First-principles data

According to PBEsol, FeO3Tl [R-3c] has a net magnetic moment of 0.6 μB per atom.

At the r²SCAN level, Ag [Fm-3m] shows a bulk modulus of 105 GPa. Experimentally, it has a bulk modulus of 101 GPa (fcc, 298 K).

According to rev-vdW-DF2, Se4TaW [P-6m2] ((0001)-plane biaxial strain: +4.5%) has a density of states within about 0.2 eV of the Fermi level of 0.462 states/eV per atom, an energy relative to the unstrained cell of 52.18 meV/atom and a mean in-plane stress, positive in tension of 8.213 GPa.

According to PBEsol, GeSi3O8 [P2/m] has a formation energy of -2.5 eV per atom.

At the PBE level, Mn3S2Se [I-4m2] (FM) shows a volume of 24 Å³ per atom.

According to PBE, TaNb2CN2 [C2/m] (at 12 GPa) has a volume of 11 Å³ per atom.

According to LDA, BrPSn2 [Amm2] (external pressure of 1.5 GPa) has a volume of 24 Å³ per atom.

According to PBEsol, Sn [Pm-3m] has a volume of 28 Å³ per atom. Experimentally, Sn (I41/amd) has a volume of 27.05 Å³/atom (diffraction).

At the PBEsol level, TiHfCN [R3m] shows a lattice constant a of 3.126 Å, a lattice constant c of 15.24 Å, a density of 9.745 g/cm³, a mean distance to the nearest neighbour of 2.186 Å, a shortest distance from Ti to its first shell of neighbours of 2.159 Å and a longest distance from Ti to its first shell of neighbours of 2.189 Å.

According to r²SCAN, a sheet of HfZrS4 has a lattice constant a of 3.665 Å, a lattice constant b of 12.69 Å, a mean distance to the nearest neighbour of 2.548 Å, a height between the outermost atoms of 2.890 Å, a shortest distance from Hf to its first shell of neighbours of 2.539 Å and a longest distance from Hf to its first shell of neighbours of 2.546 Å.

At the PBEsol level, C3GeO8 [C2] ((001)-plane biaxial strain: +1.5%) shows a theoretical band gap of 3.9 eV.

At the r2SCAN+D3(BJ) level, ordered Hf0.5Zr0.5GeO4 [C2/m] (at the lattice parameters of HfZrTi2O8) shows a theoretical band gap of 1.8 eV.

At the LDA level, In2PAs [P3m1] (+3% biaxial strain in the (0001) plane) shows an energy relative to the unstrained cell of 17.86 meV/atom and a mean in-plane stress, positive in tension of 3.566 GPa.

According to WC, ordered Ta0.25Nb0.75N [Pmmm] has a density of states within about 0.2 eV of the Fermi level of 0.421 states/eV per atom.

At the PBE+U level, BaFe7O9 [Pmm2] shows a lattice constant a of 4.053 Å, a lattice constant b of 4.077 Å and a lattice constant c of 12.47 Å.

According to HSE06, BaSrHfTiO6 [Pmmm] has a theoretical band gap of 3.9 eV.

At the SevenNet-l3i5 (machine-learned potential) level, ordered MnP0.5As0.5 [P-6m2] (remark: without LO-TO splitting) shows a highest zone-center phonon frequency of 304 cm⁻¹.

According to vdW-DF-cx, hcp cadmium [P63/mmc] has a volume of 21 Å³ per atom. When it is measured, the volume is 21.59 Å³/atom (diffraction).

At the r2SCAN+rVV10 level, ruthenium tetroxide (RuO4) [C2/c] (external pressure of 2 GPa) shows a mean electron effective mass of 2.55 electron masses.

At the PET-MAD-S 1.6 (machine-learned potential) level, YSc2N3 [I4/mmm] shows a lowest optical phonon at the zone centre (negative if imaginary) of 170.7 cm⁻¹.

At the MACE-MPA-0 (machine-learned potential) level, IrRuSi2 [Pmn21] shows a bulk modulus of 229 GPa.

At the SevenNet-0 (machine-learned potential) level, CoFe2Ni3Pd2 [C2/m] ((010)-plane biaxial strain: +0.8%) shows a volume of 12 Å³ per atom.

At the PBEsol level, BiIO2Sr [Cmcm] shows a theoretical smallest direct gap of 3.214 eV.

According to PBEsol, ordered HgS0.5Te0.5 [P4/nmm] (external pressure of 3 GPa) has a density of states within about 0.2 eV of the Fermi level of 0.462 states/eV per atom.